Crystal & Space group & Case & Method & Remark & Result & measured \\
\hline
AlGa3P2Sb2 (11-20) & R3m & 8.2 Å thick film & BEEF-vdW & - & electron affinity 4.14 eV & - \\
FeB-type ZrGe & - & Ta substituting for Zr, 1 out of 16 & DFT-HSE06 & doubtful: the average over energy may be far from the value at the Fermi level itself, and can even change the other way & density of states within about 0.4 eV of the Fermi level 0.241 states/eV per atom & - \\
Al8MoW2 & C2/m & In substituting for Al (next to 7 Al and 5 W), 1 out of 24 & DFT-HSE06 & - & substitution energy 1.34 eV & - \\
AgScY2 (1 1 0) & P4/mmm & 7.4 Å thick film & r²SCAN+rVV10 & - & density of states within about 0.2 eV of the Fermi level 1.380 states/eV per atom & - \\
W3NbS7Se & Cm & - & HSE06+D3(BJ) & - & density of states within about 0.4 eV of the Fermi level 0.209 states/eV per atom & - \\
Fe3Si4 (0 1 0) & C2/m & 7.2 Å thick film & DFT-r2SCAN & - & calculated band gap 0.00 eV & - \\
CaSrSSe & R3m & neutral S vacancy defect, 28-atom supercell, referenced to the pure elements & DFT-r2SCAN & - & defect formation energy 5.40 eV & - \\
NiRh3B2 & C2/m & - & DFT-r2SCAN & - & density of states within about 0.4 eV of the Fermi level 0.573 states/eV per atom & - \\
Mo3Ru5 & P-6m2 & Fe substituting for Mo (site 2 of 2), 16.7% Fe & HSEsol & - & density of states within about 0.4 eV of the Fermi level 0.680 states/eV per atom & - \\
BaPtAl6 & P4/mmm & - & DFT-r2SCAN & - & density of states within about 0.4 eV of the Fermi level 0.264 states/eV per atom & - \\
CoMn5PdFe2 & Cm & - & DFT-PBEsol & doubtful & density 9.177 g/cm³; mean distance to the nearest neighbour 2.421 Å; lattice constant a 7.922 Å; lattice constant b 3.522 Å; lattice constant c 7.566 Å; β of the conventional cell 108.9 ° & - \\
KNbO3 & Pm-3m & - & DFT-r2SCAN & - & bulk modulus 195 GPa & KNbO3 (orthorhombic, Amm2): bulk modulus = 143 GPa (300 K, isothermal, Murnaghan fit up to 12 GPa, X-ray diffraction under pressure) \\
NiCu2AsS4 & I-42m & Mg substituting for Ni, 1 out of 4 & DFT-r2SCAN & - & density of states within about 0.4 eV of the Fermi level 0.445 states/eV per atom & - \\
epsilon-Al8Fe5 & - & Ag substituting for Fe (13-fold site), 1 out of 10 & DFT-PBEsol & - & substitution energy 0.75 eV & - \\
Bi2Sb4SeTe8 & C2/m & - & r²SCAN+D3(BJ) & - & energy of formation -0.20 eV per atom & - \\
TiTa2HfSe8 & Cm & two-dimensional (2D) nanosheet, 2L & mBEEF & - & work function 5.32 eV & - \\
LaMn3Ge2 & P63/mmc & - & DFT-HSE06 & - & density of states within about 0.4 eV of the Fermi level 0.431 states/eV per atom; spin polarisation near the Fermi level -48.08 %; largest spin moment on one atom 4.551 μB & - \\
BaSbGaS4 & P2_1/m & Zn substituting for Ga, 1 out of 4 & DFT-HSE06 & - & calculated widest gap near the Fermi level 2.529 eV; calculated gap between filled and empty levels 0.000 eV & - \\
Zn2CdSe3 & - & two-dimensional (2D) nanosheet & DFT-r2SCAN & - & lattice constant a 4.189 Å; lattice constant b 12.69 Å; height between the outermost atoms 3.186 Å & - \\
cotunnite-type MnF2 (0 0 1) & - & 10.3 Å thick film & vdW-DF2 & not the ground state; doubtful: it includes the strain energy of another functional's geometry & surface energy 0.31 J/m² & - \\
AlLa5Mg4 (1 1 0) & P4/mmm & 8.2 Å thick film & DFT-HSE06 & doubtful: it includes the strain energy of another functional's geometry & surface energy 0.82 J/m² & - \\
RuTiBa2O6 & Fm-3m & neutral Ru-on-Ti antisite defect, supercell of 40 atoms & DFT-r2SCAN & - & density of states within about 0.4 eV of the Fermi level 0.608 states/eV per atom & - \\
Sn2RhCa (0 0 1) & Cmcm & 11.2 Å thick film & DFT-PBEsol & - & surface energy 1.06 J/m² & - \\
NiNb (1 0 1) & P4/mmm & 13.2 Å thick film & DFT-HSE06 & - & work function 4.59 eV & - \\
RuW2HfO8 & Cmm2 & - & DFT-r2SCAN & - & lattice constant a 6.870 Å; lattice constant b 6.892 Å; lattice constant c 5.785 Å & - \\
WMo2S3Te3 & Cm & sheet, 1 layer & r²SCAN+D3(BJ) & - & mean electron mass 0.59 electron masses & - \\
delafossite GaCuO2 (10-10) & R-3m & 5.1 Å thick film & HISS+SOC & - & calculated smallest direct gap 1.349 eV & bulk GaCuO2 (Pna21): band gap = 1.47 eV (powder, diffuse reflectance absorption edge) \\
Co2Mn (0 1 0) & Cmcm & 19.0 Å thick film & DFT-PBEsol & - & mean distance to the nearest neighbour 2.387 Å; distance between the film's outermost nuclei 17.60 Å; shortest distance between two atoms 2.377 Å & - \\
Pb5InCu4Ti6 & Amm2 & - & DFT-HSE06 & - & volume 18.5 Å³ per atom & - \\
MgCdZnS3 & P63mc & (10-10) surface, 10.3 Å film & DFT (LDA) & - & ionization potential 4.24 eV & - \\
half-Heusler ZrNiGe & F-43m & (110) surface, 8.2 Å film & DFT-r2SCAN & - & ionization potential 3.86 eV & - \\
BaRhZn2 & R3m & - & DFT-PBEsol & - & volume 22.8 Å³ per atom & - \\